Computed values

compound, space group, case, functional, remark, result, experiment
orthorhombic ordered SnS₁.₅Se₀.₅, "Imm2, #44", "neutral antisite S on the Se sublattice, simulation box of 24 atoms", HSE06@PBE, -, calculated widest DOS gap near the Fermi level E_F 1.408 eV; calculated HOMO-LUMO gap 1.408 eV, -
Al2PAs, P3m1, "(11-20) surface, 9.8 Å film", r2SCAN, doubtful: it includes the strain energy of another functional's geometry, surface formation energy 0.85 J/m2, -
TiMo7N8, P3m1, "neutral H interstitial, 32-atom cell, from the pure elements", r2SCAN, -, ΔE_f 1.92 eV, -
Hg3Li, P63/mmc, "(0001) surface, 7.2 Å film", PBE, doubtful, N(E) within ~0.2 eV of E_F 0.597 states/eV per atom, -
Al2AsSb, R3m, "(11-20) surface, 8.5 Å film", PBE, -, surface formation energy 0.54 J/m2, -
Ti3MoCo2, Fmm2, "(110) surface, 6.4 Å film", LDA, doubtful: it includes the strain energy of another functional's geometry, surface formation energy 2.76 J/m2, -
orthorhombic As1 Co1 Cu1 Ga1, "Pmn2₁, #31", -, PET-OMat-S (machine-learned potential), -, bulk modulus 114 GPa, -
Ga3As2Sb, Cm, "Be substituting for Ga (site 2 of 6), 8.33% Be", PBEsol, -, "a 13.52 Å; b-axis length 4.028 Å; length of lattice vector c 11.63 Å; doped-site bond distance d_avg, averaged over the 4 nearest neighbours 2.323 Å; relative variation of the volume per atom -2.710 %", -
orthorhombic Pt1 Sc2, "Pnma, #62", "(001)-oriented surface, 8.3 Å thick film", PBE, -, average distance from each atom to its closest neighbor 2.640 Å; film thickness t from the outermost nuclear positions 6.836 Å; min. internuclear distance 2.573 Å, -
rhombohedral Bi₂Te₃, "R3̄m, #166", "isolated sheet, 1L", HSE06@PBE, -, calculated VBM–CBM gap 1.44 eV, "Bi2Te3 (rhombohedral tetradymite, R-3m): band gap 0.14 eV (film, 10 layers, 300 K, ARPES)"
LaAgOS, P4/nmm, "(100) surface, 8.2 Å film", r2SCAN, -, surface formation energy 0.94 J/m2, -
orthorhombic Mo1 Nb1 S4, "Pmn2₁, #31", -, PET-MAD-S 1.6 (machine-learned potential), -, bulk modulus 86 GPa, -
ZrS2, P21/c, "(010) surface, 12.7 Å film", PBE, -, conduction band minimum below the vacuum level 3.36 eV, -
portlandite CaH₂O₂, -, "isolated sheet, 2-layer slab", GLLB-SC, -, electron effective mass m* 0.63 m_0, -
Li4BaN2, I41/amd, "(110) surface, 5.5 Å film", PBE, -, average distance from each atom to its closest neighbor 1.998 Å; film thickness t from the outermost nuclear positions 5.364 Å; min. internuclear distance 1.810 Å, -
rhombohedral Cl1 Li1, "R3̄m, #166", +1% biaxial strain in the (111) plane, PBEsol, -, calculated widest DOS gap near the Fermi level E_F 6.210 eV; calculated HOMO-LUMO gap 6.210 eV, "unstrained Cl1 Li1 (rock-salt, Fm-3m): band gap 9.5 eV (approximate)"
ilmenite LiNbO₃, -, "neutral Nb self-interstitial, 40-atom cell, chemical potentials of the pure elements", MACE-MPA-0 (machine-learned potential), -, ΔE_f 0.90 eV, -
orthorhombic B3 Co1 Ni2, "Amm2, #38", "neutral vacancy on the B sublattice (site 1 of 4), 36-atom cell, chemical potentials of the pure elements", PBE, -, ΔE_f 0.70 eV, -
orthorhombic Mo1 Si4 Ti1, "F222, #22", "(110)-oriented surface, 4.1 Å thick film", PBEsol, -, electron work function 3.98 eV, -
vacancy-ordered double perovskite Rb₂PdCl₆, "Fm3̄m, #225", "(111)-oriented surface, 11.4 Å thick film", r2SCAN, -, ionization potential 7.03 eV, -
WP2, C2/m, "(100) surface, 14.8 Å film", PET-OMAD-S (machine-learned potential), -, surface formation energy 1.70 J/m2, -
Co1 Cu1 Ni1, -, "(100) thin film, film thickness ca. 12 Å, {0001} surface in the underlying hexagonal setting, Rh substitution at the outermost Co positions", PBEsol, -, N(E) within ~0.2 eV of E_F 1.123 states/eV per atom; spin polarization ratio near the Fermi energy -45.01 %; largest single-site spin moment (m_max) 1.671 μB, -
fluorite-type SrF₂, -, "(111)-oriented surface, 6.6 Å thick film", HSE06@PBE, -, calculated VBM–CBM gap 8.33 eV, -
HfWSn2Si4O16, P-4m2, -, PBEsol, -, density 6.229 g/cm³; average distance from each atom to its closest neighbor 1.714 Å; a 6.562 Å; length of lattice vector c 5.993 Å; mean bond length at the Hf site for 8-fold coordination 2.168 Å; mean bond length at the W site for 8-fold coordination 2.117 Å, -